- Al2 B1 Ga2 P5 [R3m, rhombohedral], -4.5% strain along [11-20], no Poisson relaxation: GGA-PBE mean distance to the nearest neighbour 2.219 Å, shortest distance from P to its first shell of neighbours 1.967 Å, longest distance from P to its first shell of neighbours 2.354 Å
- CsCl-type RhAl: WC computed band gap 0.00 eV
- Ca1 Cd4 Sb4 Ti1 [P2/m, monoclinic]: GGA-PBE net magnetic moment 0.18 μB/atom
- FeAl2O4 spinel, +1% uniaxial strain parallel to [110]: MACE-MPA-0 (machine-learned potential) volume 10.1 Å³/atom; vs experimental value: unstrained FeAl2O4 (Fd-3m): volume 9.69 Å³/atom (diffraction)
- NiAs-type MnSe [P63/mmc, hexagonal], +2% isotropic strain within the (0001) plane: PET-OMat-S (machine-learned potential) energy relative to the unstrained cell 4.507 meV/atom, mean in-plane stress, positive in tension 1.802 GPa
- SiO2 [Cmce], +1.5% uniaxial strain along [010]: HSE06@PBE computed smallest direct gap 7.174 eV; vs experimental value: unstrained SiO2 (P42/mnm): optical gap 8.75 eV (single crystal, 290 K, optical absorption threshold)
- Ta2SiGe3 [Amm2]: GGA-PBE density of states within about 0.2 eV of the Fermi level 0.286 states/eV per atom
- cubic CsPbBr3 [Pm-3m]: GGA-PBE formation energy -1.40 eV/atom
- Hf2ZrTiO8 [P-42m], +0.75% biaxial strain in the (001) plane: PET-OMat-S (machine-learned potential) energy relative to the unstrained cell 1.604 meV/atom, mean in-plane stress, positive in tension 3.050 GPa
- Al1 Co1 Cu2 [P2/m, monoclinic]: GGA-PBE lowest optical phonon at the zone centre (negative if imaginary) 65.54 cm⁻¹
- Co1 Mn1 Ni6 [P4/mmm, tetragonal], -1.5% uniaxial strain parallel to [001]: GGA-PBE lattice constant a 3.564 Å, lattice constant c 7.008 Å, density 8.691 g/cm³, mean distance to the nearest neighbour 2.483 Å, shortest distance from Mn to its first shell of neighbours 2.520 Å, longest distance from Mn to its first shell of neighbours 2.528 Å
- Hf1 O6 Sr2 Ti1 [I4/m, tetragonal]: GGA-PBEsol (remark: doubtful: it includes the strain energy of another functional's geometry) formation energy -3.37 eV/atom
- Hf1 S8 Sn3 [C2/m, monoclinic]: r²SCAN+D3(BJ) shortest distance from S to its first shell of neighbours 2.541 Å, longest distance from S to its first shell of neighbours 2.588 Å
- KYIn2Bi2 [Pmm2], at 3 GPa: GGA-PBE density of states within about 0.2 eV of the Fermi level 0.393 states/eV per atom
- NaCuFeF6 [P321]: PBE+U formation energy -2.46 eV/atom
- Co4 N1 [Pm-3m, cubic], cell parameters taken from Mn4N: PW91 density of states at the Fermi level 1.601 states/eV per atom, spin polarisation near the Fermi level -83.22 %, largest spin moment on one atom 1.907 μB; vs experimental value: Co4 N1 (Pm-3m): ordered moment 1.43 μB (film, for Co, 300 K, XMCD)
- Bi4 S3 Te3 [R3m, rhombohedral]: PBE0 computed smallest direct gap 1.160 eV; vs experimental value: Bi2Te1.5S1.5 (alloy, R-3m): band gap 0.2 eV (ARPES at 10-80 K)
- Mn1 S3 Y1 [Pm-3m, cubic]: GGA-PBEsol volume 18.5 Å³/atom
- Nb2 S5 [I4/mmm, tetragonal], P = 7.5 GPa: GGA-PBEsol volume 23.3 Å³/atom
- Co6 Ge4 Sn2 V1 [P6/mmm, hexagonal]: GGA-PBE net magnetic moment 0.16 μB/atom
- O2 Zr1 [P42/nmc, tetragonal]: GGA-PBE lowest optical phonon at the zone centre (negative if imaginary) 73.17 cm⁻¹
- Al1 Co1 Ir1 W1 [P4mm, tetragonal]: GGA-PBEsol (remark: doubtful) resistivity times mean free path, ρλ (along c) 16.12 10⁻¹⁶ Ω m²
- B2 CoAl [Pm-3m], -1% biaxial strain in the (001) plane: GGA-PBE lowest optical phonon at the zone centre (negative if imaginary) 333.2 cm⁻¹
- C2 N4 Nb3 Ta3 [Cm, monoclinic], under biaxial strain of +2% in the (001) plane, other dimensions fixed: GGA-PBEsol density of states within about 0.4 eV of the Fermi level 0.348 states/eV per atom, energy relative to the unstrained cell 20.12 meV/atom, mean in-plane stress, positive in tension 14.49 GPa